DFT results

[MACE-MPA-0 (machine-learned potential)] MgNi2Sb in Fm-3m, (1 1 0) face, thickness t = 6.5 Å: surface energy γ = 0.73 J/m^2
[MACE-MPA-0 (machine-learned potential)] CrMn2Co in P4/mmm: K0 = 148 GPa
[PBEsol] Cu5Se2O in P21/m, iodine substituting for selenium, substituted fraction x = 1/8: energy of substitution = 0.29 eV
[PBEsol] Ti6Ir7Al16 in Fm-3m, gold substituting for titanium, substituted fraction x = 1/6: average DOS within approximately ±0.4 eV of the Fermi level = 0.569 states/eV per atom
[r2SCAN] Pd5Zn in P-62m, (10-10) face, thickness t = 16.3 Å: WF = 4.67 eV
[r2SCAN] Co in Fm-3m, W substituting for Co, 1 in 27: average DOS within approximately ±0.4 eV of the Fermi level = 0.776 states/eV per atom, spin polarization near EF = -58.70 %, max. atomic spin moment ms = 1.963 μ_B
[r2SCAN] RbSb in P21/c, sulfur substituting for antimony (8-fold site), substituted fraction x = 1/16: net spin magnetic moment per cell = 1 μ_B, max. atomic spin moment ms = 0.263 μ_B
[r2SCAN] Co2AlGe2 in P-3m1: a-axis lattice constant = 4.016 Å, c = 4.724 Å, calculated density = 7.300 g cm⁻³, average nearest-neighbor distance = 2.375 Å, minimum interatomic distance = 2.360 Å
[r2SCAN+rVV10] 1T-titanium(IV) sulfide: a-axis lattice constant = 3.410 Å, c = 5.742 Å; vs measured: a = 3.408, c = 5.699 Å (hexagonal layered, powder)
[r2SCAN] BeCu in Pm-3m, (110) surface, 15.1 Å film: average nearest-neighbor distance = 2.297 Å, z_max − z_min of the slab's atomic positions = 13.20 Å, minimum interatomic distance = 2.268 Å
[SevenNet-l3i5 (machine-learned potential)] Hf2Zr2Co2In5 in P2/m, neutral cobalt antisite on the indium site (next to 1 Co, 4 Hf, 5 In and 2 Zr), 33-atom supercell, elemental reference states: formation enthalpy = 0.81 eV
[PBEsol] BaSrPtSi, (11-20)-oriented film, ~11 Å thick, indexed on the ordered crystal's axes, outermost Ba replaced by K: WF = 2.65 eV
[PBEsol] Fe5Ni6Ga in C2/m: average distance from Ni to its 12 nearest neighbors = 2.489 Å
[PBEsol] YZnRhGe2 in I-4m2: V/N = 17.2 Å³/atom
[PBEsol+D3(BJ)] epsilon-InSe in P-6m2, sheet, 2 layers: electron affinity χ = 4.64 eV; vs measured: InSe (layered, R3m): electron affinity 4.45 eV (few layers)
[SOGGA] BaPd5Ga2 in Immm, (0 1 0) face, thickness t = 10.6 Å (remark: doubtful): average DOS within approximately ±0.2 eV of the Fermi level = 0.353 states/eV per atom